HSE06 hybrid DFT gives rhombohedral Al<sub>6</sub>WO<sub>12</sub> (space group R-3) a theoretical electronic band gap of 4.61 eV.
DFT (PBEsol) gives triclinic AlIn<sub>5</sub>SbAs<sub>5</sub> (space group P1) a theoretical electronic band gap of 0.00 eV.
HSE06 hybrid DFT gives tetragonal CoIn<sub>2</sub> (space group P4/mmm) a theoretical electronic band gap of 0.00 eV.
r2SCAN meta-GGA gives tetragonal Y<sub>2</sub>Sc<sub>2</sub>Sn<sub>2</sub>N (space group I4/mmm) a theoretical electronic band gap of 0.00 eV.
AM05 predicts that cubic Nb<sub>3</sub>Ir (space group Pm-3n) (+1% biaxial strain in the (001) plane) has a theoretical electronic band gap of 0.00 eV. Experimentally, unstrained Nb3Ir (Pm-3n) has a band gap of 0 eV (a metal, no gap).
BEEF-vdW predicts that tetragonal YPt<sub>2</sub>Zn (space group I4/mmm) has a theoretical electronic band gap of 0.00 eV.
AM05 gives tetragonal Rh<sub>2</sub>FeAl (space group P4/mmm) a theoretical electronic band gap of 0.00 eV.
evGW0@r2SCAN gives tetragonal SrZrN<sub>2</sub> (space group P4/nmm) (on the lattice of SrTiN2) a theoretical electronic band gap of 2.13 eV.
DFT (PBEsol) predicts that trigonal Ta<sub>5</sub>V (space group P-3m1) has a theoretical electronic band gap of 0.00 eV.
r2SCAN+SOC gives orthorhombic ordered BaCdZn<sub>0.5</sub>Hg<sub>0.5</sub>Au<sub>2</sub> (space group C222) a theoretical electronic band gap of 0.00 eV.
DD-PBE0 gives calcium magnesium hafnium oxide (CaMgHf₂O₆) (space group Imm2, no. 44) a theoretical electronic band gap of 6.16 eV.
MS0 predicts that trigonal Cd<sub>2</sub>HgZn<sub>3</sub>Te<sub>6</sub> (space group P3m1) has a theoretical electronic band gap of 0.51 eV.
r2SCAN0 predicts that InGaAlVAs4 (space group Pm) (+1.6% uniaxial strain along [100]) (remark: doubtful: the step to a band edge, which was taken from another method's bands, may not hold here) has a theoretical electronic band gap of 2.00 eV.
AK13 predicts that tetragonal Sr<sub>2</sub>Ag<sub>2</sub>MgO<sub>2</sub>Se<sub>2</sub> (space group I4/mmm) has a theoretical electronic band gap of 2.12 eV.
PBEsol+DMFT predicts that Sr2TiRuO6 (space group I4/m) (at 20 GPa) has a theoretical electronic band gap of 0.00 eV.
optB88-vdW gives MnNi5 (space group P2/m) a theoretical electronic band gap of 0.00 eV.